* wurtzite aluminum arsenide, biaxially strained by +2% in the (0001) plane: PBE+D3(BJ) V/N 23.5 A^3/atom [experimental value: unstrained AlAs (F-43m): volume = 22.67 Å³/atom (diffraction)]
* Sn2GeSe6 [C2/m], +2.4% biaxial strain in the (001) plane: CHGNet 0.3.0+D3(BJ) (machine-learned potential) V/N 24.0 A^3/atom
* MnFeNi6 [No. 123], biaxially strained by +1.2% in the (110) plane: PET-OMat-S (machine-learned potential) V/N 11.3 A^3/atom
* Ga4TeSe2S [P3m1], -3% biaxial strain in the (0001) plane: DFT (LDA) V/N 23.4 A^3/atom
* MgLaNi2S6 [Fm-3m]: DFT-PBEsol V/N 17.7 A^3/atom
* HfN (hafnium nitride) [No. 194], [0001] axis strained uniaxially by +1.2%: DFT-r2SCAN V/N 11.6 A^3/atom [experimental value: unstrained HfN (Fm-3m): volume = 11.53 Å³/atom (diffraction)]
* CrPdOSe [No. 6], [100] axis strained uniaxially by +1.5%: DFT (LDA) V/N 13.6 A^3/atom
* 3C-silicon carbide [No. 216], biaxially strained by -3% in the (111) plane: EDIP (force field) V/N 9.9 A^3/atom [experimental value: unstrained SiC (F-43m): volume = 10.35 Å³/atom (diffraction)]